{"formula": "cubic GeI2", "sg": "Fd-3m, cubic", "measured": "GeI2 (P-6m2): volume 32.94 Å³/atom (diffraction)", "xc": "r²SCAN", "volume [Å³/atom]": 37.3}
{"formula": "cubic CaCu3Ni4O12", "sg": "Im-3, cubic", "case": "no spin", "xc": "r²SCAN", "formation enthalpy [eV atom⁻¹]": -1.12}
{"formula": "Li2ThRe2O7", "sg": "I4/mmm", "xc": "r²SCAN", "net magnetization [μ_B/atom]": 0.00}
{"formula": "TaVO4", "sg": "P21/c", "xc": "r²SCAN+rVV10", "CBM spin splitting [eV]": 0.00}
{"formula": "trigonal CoIrOs", "sg": "P-3m1, trigonal", "xc": "GGA-PBEsol", "net magnetization [μ_B/atom]": 0.01}
{"formula": "rhombohedral Br6MnNb", "sg": "R-3, rhombohedral", "xc": "r²SCAN+U+rVV10", "volume [Å³/atom]": 27.4}
{"formula": "BaZnSb2", "sg": "I4/mmm", "xc": "optB86b-vdW", "net magnetization [μ_B/atom]": 0.00}
{"formula": "monoclinic FeKO5Sb2", "sg": "C2, monoclinic", "xc": "r²SCAN+U", "volumetric mass density [g/cm³]": 3.75, "ΔE vs. competing phases [meV/atom]": 67}
{"formula": "monoclinic Fe15O32Si8", "sg": "C2/m, monoclinic", "xc": "r²SCAN+U", "volumetric mass density [g/cm³]": 4.72, "ΔE vs. competing phases [meV/atom]": 30}
{"formula": "quartz-type BO4P", "xc": "HSE", "calculated Eg (direct) [eV]": 9.51}
{"formula": "trigonal Cs2O11Ta4", "sg": "P3m1, trigonal", "xc": "GGA-PBEsol", "volume [Å³/atom]": 14.8}
{"formula": "monoclinic Co3F5O", "sg": "P2_1/m, monoclinic", "xc": "r²SCAN", "volumetric mass density [g/cm³]": 4.85, "ΔE vs. competing phases [meV/atom]": 51, "cohesive energy of the solid [eV atom⁻¹]": 4.39}
{"formula": "rhombohedral Br3GeRb", "sg": "R3m, rhombohedral", "measured": "Br3GeRb (Pna21): volume 34.80 Å³/atom (diffraction)", "xc": "r²SCAN+rVV10", "volume [Å³/atom]": 33.7}
{"formula": "tetragonal As2BaNa2", "sg": "I4/mmm, tetragonal", "xc": "HSE", "calculated E_gap [eV]": 0.10}
{"formula": "MgAl2Se4", "sg": "R-3m", "xc": "an optimally tuned hybrid with spin-orbit coupling", "calculated E_gap [eV]": 2.75}
{"formula": "rhombohedral Au3CsP2Rb2", "sg": "R-3m, rhombohedral", "xc": "r²SCAN+rVV10", "volumetric mass density [g/cm³]": 6.88, "ΔE vs. competing phases [meV/atom]": -14, "cohesive energy of the solid [eV atom⁻¹]": 3.20}
{"formula": "IrSe2Br", "sg": "P21/c", "xc": "r²SCAN+D4", "formation enthalpy [eV atom⁻¹]": -0.43}
{"formula": "Sr2FeNbO6", "sg": "Fm-3m", "xc": "r²SCAN", "volumetric mass density [g/cm³]": 5.54, "ΔE vs. competing phases [meV/atom]": 5, "cohesive energy of the solid [eV atom⁻¹]": 6.03}
{"formula": "rhombohedral Lu2O12W3", "sg": "R32, rhombohedral", "xc": "r²SCAN", "formation enthalpy [eV atom⁻¹]": -2.67}
{"formula": "KLi3PbO4", "sg": "I4/m", "measured": "KLi3PbO4 (P-1): volume 12.34 Å³/atom (diffraction)", "xc": "r²SCAN", "volume [Å³/atom]": 12.8}
{"formula": "orthorhombic CuGe4Mn2Nd2", "sg": "C222, orthorhombic", "xc": "r²SCAN", "remark": "4f moments left out", "net magnetization [μ_B/atom]": 0.90}
{"formula": "rhombohedral Ba3O8Ta2", "sg": "R-3m, rhombohedral", "xc": "GGA-PBE", "net magnetization [μ_B/atom]": 0.00}
{"formula": "tetragonal BrInO3Sr2", "sg": "P4/nmm, tetragonal", "xc": "DD-r²SCANH with spin-orbit coupling", "calculated E_gap [eV]": 4.90}
{"formula": "tetragonal AgF2K", "sg": "I4_1/amd, tetragonal", "xc": "r²SCAN", "volumetric mass density [g/cm³]": 4.58, "cohesive energy of the solid [eV atom⁻¹]": 3.40}
{"formula": "KLuTe2", "sg": "P63/mmc", "xc": "HSE", "net magnetization [μ_B/atom]": 0.00}
{"formula": "hexagonal AlAuY", "sg": "P-62m, hexagonal", "case": "no spin", "xc": "r²SCAN", "G-modulus [GPa]": 47, "Young modulus [GPa]": 123}
{"formula": "tetragonal BLi2N2Na", "sg": "P-42_1m, tetragonal", "xc": "r²SCAN", "volumetric mass density [g/cm³]": 1.90, "ΔE vs. competing phases [meV/atom]": 40, "cohesive energy of the solid [eV atom⁻¹]": 4.17}
{"formula": "RbSr2ReO6", "sg": "P-1", "xc": "r²SCAN", "net magnetization [μ_B/atom]": 0.00}
{"formula": "AgAsF6", "sg": "R-3", "xc": "r²SCAN", "formation enthalpy [eV atom⁻¹]": -2.08}
{"formula": "hexagonal Cr2RbSbTe2", "sg": "P-6m2, hexagonal", "xc": "r²SCAN", "magnetisation μ_0M computed with the r²SCAN functional [T]": 0.00}
{"formula": "tetragonal BaBeMnP2", "sg": "P4_2/mmc, tetragonal", "xc": "r²SCAN linear response", "magnon band width W_mag (linear-response method) [meV]": 147, "Weiss temperature from linear-response exchange parameters [K]": -1058, "spin-wave velocity (linear response) [km/s]": 52.2}
{"formula": "tetragonal CaFe2O4Sr", "sg": "I4/mmm, tetragonal", "case": "start: r²SCAN", "xc": "spin-polarised G₀W₀@r²SCAN", "energy of the lowest unoccupied d state above the CBM (G0W0 from r2SCAN) [eV]": 1.07}